First-principles data

r2SCAN+U predicts that tetragonal ThNi2O4 in #129 has a maximum local magnetic moment of 1.66 Bohr magnetons, a spontaneous magnetization of 0.00 T and an E(lowest non-FM order) − E(FM) of -54 meV per magnetic atom.
r2SCAN gives cubic SnRuSc2 in #225 a maximum local magnetic moment of 0.65 Bohr magnetons, a spontaneous magnetization of 0.00 T, an absolute value of the spin polarization at EF of 0.00 % and an E(lowest non-FM order) − E(FM) of -9 meV per magnetic atom.
r2SCAN predicts that NiSc3O6 in P-1 (remark: the magnetic order is undecided) has a maximum local magnetic moment of 0.87 Bohr magnetons, a spontaneous magnetization of 0.10 T and an E(lowest non-FM order) − E(FM) of 1 meV per magnetic atom.
r2SCAN gives rhombohedral Ni3S8 in #148 (remark: the magnetic order is undecided) a maximum local magnetic moment of 1.10 Bohr magnetons, a spontaneous magnetization of 0.07 T, an absolute value of the spin polarization at EF of 27 % and an E(lowest non-FM order) − E(FM) of -25 meV per magnetic atom.
r2SCAN+U gives tetragonal MnAs2O4 in #135 a maximum local magnetic moment of 4.17 Bohr magnetons, a spontaneous magnetization of 0.00 T and an E(lowest non-FM order) − E(FM) of -52 meV per magnetic atom.
r2SCAN gives triclinic Ta2Ru2LaSr3O12 in #2 (remark: the magnetic order is undecided) a maximum local magnetic moment of 0.43 Bohr magnetons, a spontaneous magnetization of 0.05 T, an absolute value of the spin polarization at EF of 99 % and an E(lowest non-FM order) − E(FM) of 0.5 meV per magnetic atom.
r2SCAN predicts that tetragonal MnVZr2Ge2 in #115 has a maximum local magnetic moment of 3.33 Bohr magnetons, a spontaneous magnetization of 0.00 T and an absolute value of the spin polarization at EF of 0.00 %.
r2SCAN+U+rVV10 predicts that O3-type FeNaO2 has a maximum local magnetic moment of 4.02 Bohr magnetons, a spontaneous magnetization of 0.00 T and an E(lowest non-FM order) − E(FM) of -1 meV per magnetic atom. In experiments on FeNaO2 (R-3m), the saturation moment per atom is 1.25 μB (in a saturating field, pulsed-field magnetization to 25 T). In experiments on FeNaO2 (β, Pna21), the ordered moment is 4.2 μB (for Fe, 290 K).
r2SCAN+rVV10 gives monoclinic MnSb2S4 in #12 a maximum local magnetic moment of 4.31 Bohr magnetons, a spontaneous magnetization of 0.00 T and an E(lowest non-FM order) − E(FM) of -15 meV per magnetic atom.
r2SCAN gives monoclinic Fe8LaCa3As8 in #12 a maximum local magnetic moment of 2.79 Bohr magnetons, a spontaneous magnetization of 0.00 T, an absolute value of the spin polarization at EF of 3 % and an E(lowest non-FM order) − E(FM) of -110 meV per magnetic atom.
r2SCAN predicts that Mn2Rh3Bi in P4/nmm has a maximum local magnetic moment of 4.07 Bohr magnetons, a spontaneous magnetization of 1.25 T, an absolute value of the spin polarization at EF of 74 % and an E(lowest non-FM order) − E(FM) of 46 meV per magnetic atom.
r2SCAN gives tetragonal SnW5V in #139 (remark: the magnetic order is undecided) a maximum local magnetic moment of 1.09 Bohr magnetons, a spontaneous magnetization of 0.00 T, an absolute value of the spin polarization at EF of 0.00 % and an E(lowest non-FM order) − E(FM) of -4 meV per magnetic atom.
r2SCAN predicts that monoclinic WZr9Mg20O40 in #12 (remark: the magnetic order is undecided) has a maximum local magnetic moment of 0.90 Bohr magnetons and a spontaneous magnetization of 0.03 T.
r2SCAN+U gives rhombohedral Mn4Ca33GeO38 in #146 (remark: the magnetic order is undecided) a maximum local magnetic moment of 4.36 Bohr magnetons, a spontaneous magnetization of 0.00 T and an E(lowest non-FM order) − E(FM) of 0.0 meV per magnetic atom.
r2SCAN gives monoclinic La5Si2IF in #15 a maximum local magnetic moment of 0.19 Bohr magnetons, a spontaneous magnetization of 0.00 T, an absolute value of the spin polarization at EF of 0.00 % and an E(lowest non-FM order) − E(FM) of -10 meV per magnetic atom.
r2SCAN+U gives monoclinic W2BaO6 in #12 (remark: the magnetic order is undecided) a maximum local magnetic moment of 0.45 Bohr magnetons, a spontaneous magnetization of 0.17 T and an E(lowest non-FM order) − E(FM) of 0.0 meV per magnetic atom.